Crystal, Space group, experiment, Functional, Remark, Result
monoclinic CeClMoO4, No. 7, -, HSE06+D3, D3 may have made this false, Ce spin moment 0.95 μ_B; Mo spin moment 0.00 μ_B
cubic Laves phase Al2Ce, -, "ordered moment = 0.89 μB (for Ce, maximum value in modulated-moment structure)", BLYP, -, Ce spin moment 0.84 μ_B
monoclinic CeP2S7Tl2, No. 14, -, r2SCAN+rVV10, -, Ce spin moment 0.99 μ_B
tetragonal CeC2, I4/mmm, "ordered moment = 1.74 μB (for Ce, at 5 K, by neutron diffraction, on a powder)", optB86b-vdW, -, Ce spin moment 0.00 μ_B